DFT results

1. tetragonal ZrVSi (space group P4/nmm, tetragonal): PBEsol B0 167 GPa
2. monoclinic Fe₄Ni₁₅As (space group C2/m, monoclinic): r2SCAN B0 207 GPa
3. tetragonal Fe₄Al₃Si (space group P4/mmm, tetragonal): r2SCAN B0 166 GPa
4. rhombohedral Y₃Rh₅Ga₂ (space group R3̄m, rhombohedral): r2SCAN B0 147 GPa
5. trigonal ordered Ba₀.₅Ca₀.₅V₂N₄ (space group P3̄1m, trigonal): r2SCAN B0 103 GPa
6. monoclinic AuAs₂ (space group C2/c, monoclinic): r2SCAN B0 70 GPa
7. Bi3InTe6 (space group R3m): r²SCAN+rVV10 B0 30 GPa
8. triclinic CaSi₂O₅: r2SCAN B0 136 GPa; vs lab value: CaSi2O5 (titanite A2/a, C2/c): bulk modulus 178.2 GPa (isothermal, A2/a phase stable above about 0.2 GPa, K' fixed at 4, high-pressure X-ray diffraction)
9. MgCdTi2O6 (space group R3): r2SCAN B0 171 GPa
10. CaNi4B (space group P6/mmm): PBEsol B0 154 GPa
11. hexagonal V₁₂Al₃C₈ (space group P6₃/mcm, hexagonal): PBEsol B0 214 GPa
12. Mo6GaGe (space group Pm-3): r2SCAN B0 248 GPa
13. tetragonal Rb₄Mn₃F₁₀ (space group I4/mmm, tetragonal): r²SCAN+U B0 56 GPa
14. monoclinic RbBSe₃ (space group P2₁/c, monoclinic): r2SCAN B0 16 GPa
15. monoclinic AgCdInPo₃ (space group Cm, monoclinic): r²SCAN+rVV10 B0 38 GPa
16. triclinic Ag₁₆Hg₇Ge₈NbS₃₂ (space group P1, triclinic): r2SCAN B0 54 GPa
17. monoclinic CaCuSi₂ (space group P2₁/m, monoclinic): r2SCAN B0 85 GPa
18. rhombohedral scandium chromite (space group R3̄, rhombohedral): r2SCAN B0 206 GPa
19. orthorhombic Sr₂Al₆O₁₁ (space group Pnnm, orthorhombic): r2SCAN B0 123 GPa
20. tetragonal ordered Mg₀.₂Zn₀.₈Se (space group I4̄, tetragonal): r2SCAN B0 62 GPa
21. monoclinic CuGe₂P₃ (space group Cc, monoclinic): r²SCAN+rVV10 B0 93 GPa; vs lab value: CuGe2P3 (alloy, F-43m): bulk modulus 86.7 GPa
22. tetragonal CaBe₂N₂ (space group I4/mcm, tetragonal): r2SCAN B0 121 GPa
23. orthorhombic Hf₃As₂ (space group Pnma, orthorhombic): r2SCAN B0 143 GPa
24. C2H2N6 (space group P21/c): r²SCAN+rVV10 B0 11 GPa